DFT results

* rhombohedral K$_{2}$Zn$_{3}$ScF$_{12}$ (#166): r2SCAN real part of the dielectric constant at a wavelength of 633 nm 1.6, ε$_{2}$ at 633 nm 0.45
* In2SnSiP4 (Fmm2): r2SCAN resistivity–mean free path product along the worst axis 265 ×10⁻¹⁶ Ω m²
* orthorhombic La$_{2}$ScNiIr$_{2}$Sn$_{3}$ (#38): r2SCAN unscreened Drude plasma frequency ħω_p 2.75 eV, lowest unscreened intraband plasma energy over electric-field directions 2.31 eV, energy of the lowest plasmon mode 14.10 eV, absorptance averaged over the solar spectrum in the opaque limit 46 %, fraction of daylight transmitted by a 10-nm-thick film 21 %, spectral width of the hyperbolic regime 0.00 eV
* triclinic C$_{12}$H$_{14}$N$_{10}$O (#2): r2SCAN E$_{g}$ (r2SCAN, no SOC) 3.30 eV
* monoclinic Zr$_{3}$Fe$_{2}$Pd$_{2}$As$_{4}$ (#6): r2SCAN Zr 4d partial density of states at the Fermi level per eV per Zr atom 0.28, Fe 3d partial density of states at the Fermi level per eV per Fe atom 0.27, Pd 4d partial density of states at the Fermi level per eV per Pd atom 0.087, As 4s partial density of states at the Fermi level per eV per As atom 0.004, As 4p partial density of states at the Fermi level per eV per As atom 0.065
* cubic Ag$_{7}$Te (#225): r2SCAN density of states at the Fermi level with spin-orbit coupling 0.26 per eV per atom
* rhombohedral Pt$_{2}$AuB (#166): r2SCAN optical absorption per unit volume of a small spherical particle in water between 400 and 700 nm 16 μm²/μm³, optical absorption per unit volume of a small spherical particle in water between 700 and 1350 nm 4.3 μm²/μm³
* tetragonal copper zinc tin sulphide (Cu$_{2}$ZnSnS$_{4}$) (#82): r2SCAN modulus of rigidity (G) 32.1 GPa, Young's modulus 84.5 GPa, transverse contraction ratio 0.32, volumetric mass density 4.60 g cm⁻³, bulk modulus (K) 77.1 GPa, Ranganathan–Ostoja-Starzewski anisotropy index 0.91; vs observed: density 4.56 g/cm³ (kesterite), bulk modulus 74 GPa (ordered kesterite, 300 K, high-pressure powder XRD)
* C15H20Cl2N2Ru (P-1): r2SCAN+rVV10 E$_{form}$ -0.13 eV per atom
* triclinic CuTa$_{4}$S$_{8}$ (#2): r2SCAN+rVV10 mean Bader basin volume V$_{Bader}$ of Cu 13.4 Å³, mean Bader basin volume V$_{Bader}$ of Ta 12.8 Å³, mean Bader basin volume V$_{Bader}$ of S 22.0 Å³
* Ta3Nb (P4/mmm): r2SCAN spectral width of the hyperbolic regime 0.00 eV, absorptive part ε$_{2}$ of the interband dielectric function averaged from 800 to 2500 nm 7.3
* rhombohedral Cs$_{4}$LaCe$_{3}$S$_{8}$ (#166): r2SCAN+rVV10 saturation magnetisation μ_0M_s 0.069 T
* Ta2Nb2Mn (I4/mmm): r2SCAN computed electronic band gap 0.00 eV
* monoclinic BaInGe$_{2}$Se$_{6}$ (#15): HSE06 computed electronic band gap 0.00 eV
* orthorhombic Y$_{5}$CoBi$_{2}$ (#62): r2SCAN+rVV10 mean Bader basin volume V$_{Bader}$ of Y 19.6 Å³, mean Bader basin volume V$_{Bader}$ of Co 34.3 Å³, mean Bader basin volume V$_{Bader}$ of Bi 43.0 Å³
* cubic RhPdAs (#216): r2SCAN optical absorption per unit volume of a small spherical particle in water between 400 and 700 nm 19 μm²/μm³, optical absorption per unit volume of a small spherical particle in water between 700 and 1350 nm 6.2 μm²/μm³